With DFT-PBEsol, we obtain for a neutral Al vacancy (12-fold site) in trigonal Al$_{6}$PdGe$_{2}$ (P31m) (27-atom cell) an average outward relaxation of the first-neighbor shell around the defect of -0.087 Å and a largest host-atom relaxation distance of 0.199 Å.
With DFT (r2SCAN), we obtain for tetragonal WAs(110) (I4$_{1}$md) (3.5 Å film) an average DOS within approximately ±0.2 eV of the Fermi level of 0.829 states/eV per atom.
Calculations on Bi replacing Sn in a sheet of Sn$_{2}$GeS$_{2}$Se$_{4}$ (16.7% Bi) with hybrid DFT (HSE06) yield a work function of 6.40 eV.
With DFT-PBEsol, we obtain for tetragonal AlGaCu$_{2}$Pd$_{2}$Zr$_{2}$ (P-4m2) an average volume per atom of 15.5 Å3/atom.
With DFT-PBEsol, we obtain for In3PAs2 (Imm2) a lowest zone-centre optic mode frequency (negative when imaginary) of 53.50 cm^-1.
Calculations on Nb replacing Sn in rhombohedral calcium tin oxide (R-3) (1 in 8) with optB86b-vdW (remark: doubtful: it includes the strain energy of another functional's geometry) yield a ΔE$_{sub}$ of -2.24 eV.
With N12, we obtain for tetragonal NiGe$_{4}$(101) (P4/nbm) (5.7 Å film) (remark: doubtful: it includes the strain energy of another functional's geometry) a γ$_{surf}$ of 0.73 J/m^2.
Calculations on trigonal InBaTeO$_{6}$(11-20) (P312) (5.5 Å film) with DFT (LDA) yield a work function of 7.35 eV.
Calculations on tetragonal Ga$_{5}$IrZr (P4/mmm) with DFT-PBEsol yield an average DOS within approximately ±0.4 eV of the Fermi level of 0.377 states/eV per atom.
Calculations on orthorhombic HfLaNO$_{2}$ (I2$_{1}$2$_{1}$2$_{1}$) with PBE0-1/3 yield a computed widest DOS gap near the Fermi level E$_{F}$ of 4.910 eV and a computed E$_{LUMO}$ − E$_{HOMO}$ of 4.910 eV. In experiments on HfLaNO2 (Pnma), the band gap is 3.35 eV.
With rVV10, we obtain for a 2D form of trigonal manganese disulfide (P-3m1) (3 layers) a work function of 5.90 eV.
Calculations on a neutral Sb vacancy (site 1 of 6) in In3Ga5Sb8 (Pmm2) (32-atom cell, from the pure elements) with SG4 (remark: doubtful) yield a defect formation energy of 2.50 eV.
With DFT (r2SCAN), we obtain for orthorhombic MoTa$_{3}$(010) (Immm) (9.2 Å film) a γ$_{surf}$ of 2.70 J/m^2.
Calculations on orthorhombic Sn$_{2}$In$_{6}$Ag$_{2}$Au$_{3}$Cu$_{3}$ (Fmm2) with DFT (r2SCAN) yield an average volume per atom of 20.0 Å3/atom.
With DFT-PBEsol, we obtain for a neutral S vacancy (site 1 of 3) in monoclinic Ge$_{8}$S$_{3}$Se$_{4}$Te (Cm) (48-atom cell, from the pure elements) a defect formation energy of 2.37 eV.
With DFT (r2SCAN), we obtain for orthorhombic Cs$_{2}$Te$_{3}$ (Cmc2$_{1}$) an average volume per atom of 47.1 Å3/atom.